Calculated properties

According to MACE-MPA-0 (machine-learned potential), LuPO4 (space group P4/nbm) has a single-crystal elastic constant C44 of 100.2 GPa, a Hill-averaged Poisson ratio of 0.313, a polycrystalline longitudinal sound velocity of 6.011 km/s, a speed of sound (shear waves, polycrystal) of 3.134 km/s and a ΘD (elastic) of 475.2 K. Measurements on LuPO4 (I41/amd) find a Poisson's ratio of 0.31 (Hill average of elastic constants measured by Brillouin scattering), a longitudinal speed of sound of 6.396 km/s (single crystal, Hill average of earlier measured single-crystal elastic constants), a transverse speed of sound of 3.351 km/s (single crystal, Hill average of earlier measured single-crystal elastic constants) and a Debye temperature of 495 K (as a Hill average, from the elastic constants).